First-principles data

Compound; Space group; Case; Theory; Remark; Result; experimental value
Pd8Si; #139; -; r2SCAN meta-GGA; -; cell volume per atom 14.6 Å3/atom; -
CuAgBa2Te2F2; #115; -; DFT (PBEsol); -; "calculated largest Eg near the Fermi energy 1.302 eV; calculated electronic gap between occupied and empty levels 1.302 eV"; -
Cu4NiCo; #156; (11-20)-oriented surface, slab thickness = 7.5 Å; DFT (PBEsol); -; net magnetization 0.38 μ_B/atom; -
Mn2RbCsBr6; #187; -; SOGGA; not the ground state; calculated energy gap 0.76 eV; -
RbScTe2; P63/mmc; (11-20) surface, 4.3 Å film; HISS+SOC; -; conduction band minimum below the vacuum level 2.56 eV; -
PdTa; #129; beryllium at the palladium position (Be(Pd)), 1 out of 16; SG4; -; substitution energy E_sub 1.13 eV; -
Sc3PTe; #11; (010)-oriented surface, slab thickness = 3.9 Å; r2SCAN meta-GGA; -; specific surface energy 1.10 J/m^2; -
Na2KH3Cl6; #12; -; PET-OMAD-S (machine-learned potential); -; bulk elastic modulus 14 GPa; -
GaAl3In4S6Se2; -; sheet; HSE06@PBE; doubtful; conduction band minimum below the vacuum level 3.90 eV; -
Ga2InRhSc4; #166; (11-20)-oriented surface, slab thickness = 7.1 Å; r2SCAN meta-GGA; -; work function φ 4.00 eV; -
PdAuCu3; C2/c; (001) surface, 4.3 Å film; WC; -; DOS within ~0.2 eV of EF 0.431 states/eV per atom; -
AmCl3; P63/m; -; DFT (PBEsol); -; cell volume per atom 24.0 Å3/atom; volume 24.86 Å³/atom (diffraction)
Ag2S3; #43; (100)-oriented surface, slab thickness = 12.0 Å; HISS; -; calculated energy gap 2.36 eV; -
Zn2Au2Pd5; #12; neutral vacancy on the palladium sublattice (V(Pd)) (next to 3 Au, 6 Pd and 3 Zn), calculated in a cell of 36 atoms; HSE06 hybrid DFT; -; DOS within ~0.4 eV of EF 0.300 states/eV per atom; -
Ni5Rh3Ag; #42; -; r2SCAN+rVV10; -; "DOS within ~0.4 eV of EF 1.011 states/eV per atom; spin polarization near the Fermi level -54.70 %; maximum local spin moment 0.943 μB"; -
Hg2CdTe3; #25; -; CAM-B3LYP; -; "calculated largest Eg near the Fermi energy 2.655 eV; calculated electronic gap between occupied and empty levels 2.655 eV"; -
Zr2O; #58; (001)-oriented surface, slab thickness = 9.6 Å; MACE-MPA-0 (machine-learned potential); doubtful; specific surface energy 1.69 J/m^2; -
Cu4Co3; #107; -; PET-OMat-S (machine-learned potential); -; "Hill-averaged shear modulus GH 62.36 GPa; Hill Young's modulus EH 165.7 GPa; elastic stiffness constant C11 272.9 GPa; elastic stiffness constant C12 77.08 GPa; elastic stiffness constant C13 138.2 GPa; elastic stiffness constant C33 199.3 GPa"; -
NbTa4; #87; neutral vacancy on the tantalum sublattice (V(Ta)), 25-site supercell, μ_Nb at the Nb-rich limit; TM; doubtful: it includes the strain energy of another functional's geometry; defect formation energy 3.55 eV; -
Co4Ni2Cu; P3m1; -; HSE06 hybrid DFT; -; "DOS within ~0.4 eV of EF 0.351 states/eV per atom; spin polarization near the Fermi level -35.85 %; maximum local spin moment 2.159 μB"; -
AlZn2Sc2; #127; -; DFT (PBEsol); -; lowest optical phonon frequency at Γ (imaginary shown as negative) 111.5 cm^-1; -
γ-H4NBr; #129; sheet, 1-layer slab; rev-vdW-DF2; -; cleavage energy 0.32 J/m^2; -
Fe3RhPd2; Cmmm; -; MACE-MPA-0 (machine-learned potential); -; cell volume per atom 13.9 Å3/atom; -
Sn2InNi8; #71; neutral vacancy on the nickel sublattice (V(Ni)) (11-fold site), calculated in a cell of 33 atoms; r2SCAN meta-GGA; -; "average outward breathing displacement of the defect's nearest neighbours -0.008 Å; displacement d_max of the most displaced host atom 0.176 Å"; -
ZrRhSn; P-62c; -; r2SCAN+SOC; -; DOS within ~0.4 eV of EF 0.360 states/eV per atom; -
ZnBa2NSb; #11; -; DFT (PBEsol); -; cell volume per atom 27.7 Å3/atom; -
Pd6S; #163; -; r2SCAN-L; -; DOS within ~0.4 eV of EF 0.644 states/eV per atom; -
TiFeBiSrO6; #146; -; DFT (PBEsol); not the ground state; "calculated largest Eg near the Fermi energy 0.552 eV; calculated electronic gap between occupied and empty levels 0.552 eV"; -
Bi2La8AsP3Te2; #12; -; PET-OMAD-S (machine-learned potential); -; bulk elastic modulus 61 GPa; -
AlZr6O; #148; -; SevenNet-0 (machine-learned potential); without LO-TO splitting; ω_max(Γ) 351 cm^-1; -
Nb2Ba3S7; #139; neutral vacancy on the sulfur sublattice (V(S)) (site 1 of 3), calculated in a cell of 24 atoms; rev-vdW-DF2; doubtful: the average over energy may be far from the value at the Fermi level itself, and can even change the other way; DOS within ~0.4 eV of EF 0.491 states/eV per atom; -
Pd6SnSb2; P-62m; (10-10) surface, 6.4 Å film; WC; -; work function φ 4.49 eV; -